First-principles data

At the DD-RSH-CAM level, half-Heusler TiIrSb in F-43m shows a theoretical Eg^dir of 2.411 eV. As measured, TiIrSb (F-43m) has a smallest direct gap of 2.4 eV (powder, diffuse reflectance). According to DD-RSH-CAM, the Li-Hf-Pt-Tl compound LiHfPtTl in F-43m, cubic has a theoretical band-gap energy of 1.02 eV. At the r²SCAN level, A-lanthana (+0.75% uniaxial deformation along [1-100]) shows a cell parameter a of 3.953 Å, a unit-cell parameter c of 6.116 Å, a density of 6.577 g/cc, an average nearest-neighbor distance of 2.437 Å, a distance from oxygen to the closest atom in its first coordination shell of 2.368 Å and a longest O–neighbour distance in the first coordination sphere of 2.759 Å. Measurements on unstrained La2O3 (hexagonal La2O3 type, P-3m1) find a = 3.93, c = 6.12 Å (X-ray diffraction). Measurements on unstrained La2O3 (hexagonal, P-3m1) find a density of 6.51 g/cm³ (X-ray). According to vdW-DF2, the Ba-Cd-Cu compound BaCdCu in P-6m2, hexagonal (remark: without LO-TO splitting) has a maximum zone-center phonon frequency (no LO-TO splitting) of 110 cm⁻¹. At the GGA-PBEsol level, SrTeF6 in C2/m, monoclinic shows a cell parameter a of 10.95 Å, a cell length b of 6.337 Å, a unit-cell parameter c of 6.320 Å, a density of 3.055 g/cc, an average nearest-neighbor distance of 2.119 Å and a β angle of the conventional unit cell of 125.3 deg. According to vdW-DF3-opt1, N in C2221 (at 3 GPa) has a lowest ω_opt(Γ) (< 0 if imaginary) of 57.48 cm⁻¹. According to BLYP, the Ga-Zn compound GaZn5 in P-6m2, hexagonal (remark: doubtful: it includes the strain energy of another functional's geometry) has a formation energy of 0.14 eV/atom. At the r2SCAN+rVV10 level, Mo2Al in I4/mcm shows a mean atomic volume of 15.3 Å³ per atom. According to HSE12, the Mn-Re-Ir compound MnReIr10 in C2/m, monoclinic has a DOS near EF (about ±0.4 eV) of 0.524 states/eV per atom, a spin polarisation near the Fermi level of 16.77 % and a largest atomic spin magnetic moment of 4.217 μ_B. At the PET-MAD-S 1.6 (machine-learned potential) level, the lead cadmium tin telluride PbCdSn2Te4 in Pmmm, orthorhombic shows a formation energy of -0.37 eV/atom. According to AM05, thortveitite-type scandium disilicate has a formation energy of -3.16 eV/atom. According to DFT-LDA, K2MnCl4Br2 in I4/mmm, tetragonal ((001)-plane biaxial strain: +2.4%) (remark: without LO-TO splitting) has a maximum zone-center phonon frequency (no LO-TO splitting) of 364 cm⁻¹. At the GGA-PBEsol level, the lithium cobalt silicide LiCo2Si in Fm-3m, cubic shows a DOS near EF (about ±0.2 eV) of 0.599 states/eV per atom and a mean Fermi speed of 3.750 10⁵ m/s. At the GGA-PBEsol level, BeInAlS4 in I-4 shows an electron band mass of 0.26 m_0. At the AM05 level, HfGeO4 in I41/a (+1.2% biaxial strain in the (001) plane) shows a mean atomic volume of 10.5 Å³ per atom. When unstrained HfGeO4 (I41/a) is measured, the volume is 10.34 Å³/atom (diffraction). At the WC level, TaSi2 in Fddd shows a DOS near EF (about ±0.2 eV) of 0.271 states/eV per atom. According to MACE-MPA-0 (machine-learned potential), the lanthanum rhodium phosphide LaRhP in I41md, tetragonal (-1.6% uniaxial deformation along [110]) has an elastic strain energy of 1.556 meV/atom and a uniaxial tensile stress (negative in compression) of -1.534 GPa. At the HSE level, the titanium molybdenum telluride TiMoTe4 in Pmmn, orthorhombic shows a DOS near EF (about ±0.4 eV) of 0.416 states/eV per atom. At the optB88-vdW level, Pd3In in Pm-3m (+2% uniaxial strain along [001]) (remark: without LO-TO splitting) shows a maximum zone-center phonon frequency (no LO-TO splitting) of 193 cm⁻¹. According to r2SCAN+D3(BJ)-ATM, the barium zinc cadmium oxide Ba2ZnCd3O6 in C2, monoclinic has a formation energy of -1.85 eV/atom. At the rVV10 level, TaNbO2I4 in Cm, monoclinic shows a mean atomic volume of 27.5 Å³ per atom. According to MACE-MPA-0 (machine-learned potential), the Pd-Ni compound Pd4Ni in I4/mmm, tetragonal has an arithmetic mean of the Voigt and Reuss shear moduli of 56.66 GPa, a VRH Young's modulus of 151.6 GPa, a stiffness matrix element C11 of 242.6 GPa, a stiffness matrix element C12 of 82.33 GPa, a stiffness matrix element C13 of 138.6 GPa and a stiffness matrix element C33 of 196.5 GPa. According to r2SCAN+SOC, the Ti-Co-Ag compound TiCoAg in I4mm, tetragonal has a DOS near EF (about ±0.2 eV) of 0.535 states/eV per atom. According to GGA-PBEsol, HgHfBr6 in R-3 (on the lattice of HgHfCl6) (remark: without LO-TO splitting) has a maximum zone-center phonon frequency (no LO-TO splitting) of 228 cm⁻¹.